zinc-blende InP (F-43m), on the r2SCAN+rVV10 structure by HSE06 (remark: on the structure from r²SCAN+rVV10, of the electrons alone, at long wavelengths) → RI 3.01, birefringence 0.000 [experiment: refractive index 3.45 (at the band-gap energy)]
inyoite (CaB₃O₃(OH)₅·4H₂O) by PBE → cell length a 8.356 angstrom, b-axis length 12.271 angstrom, cell length c 10.694 angstrom, lattice parameter β 113.61 deg
orthorhombic CsPbBr3 (Pnma) by optB86b-vdW (remark: it relaxed far from the starting structure) → cell volume per atom 39 Å³ per atom [experiment: volume 39.66 Å³/atom (293 K, diffraction)]
α-SnO (P4/nmm) by r²SCAN0 → theoretical band gap Eg 1.4 eV [experiment: band gap 0.7 eV]
zinc-blende copper(I) iodide by PBE0 → theoretical band gap Eg 3.3 eV [experiment: band gap 3.1 eV (zincblende)]
1T-ZrS2 (P-3m1) by optB86b-vdW → heat of formation -1.6 eV atom⁻¹ [experiment: formation enthalpy -135.3 kcal/mol (298 K)]
B1 lithium hydride by HSEsol → zone-center transverse-optic mode frequency ωTO 628 1/cm [experiment: zone-centre TO phonon 584 cm⁻¹ (table mostly at 300 K)]
copper aluminate spinel by BEEF-vdW → theoretical band gap Eg 0.0 eV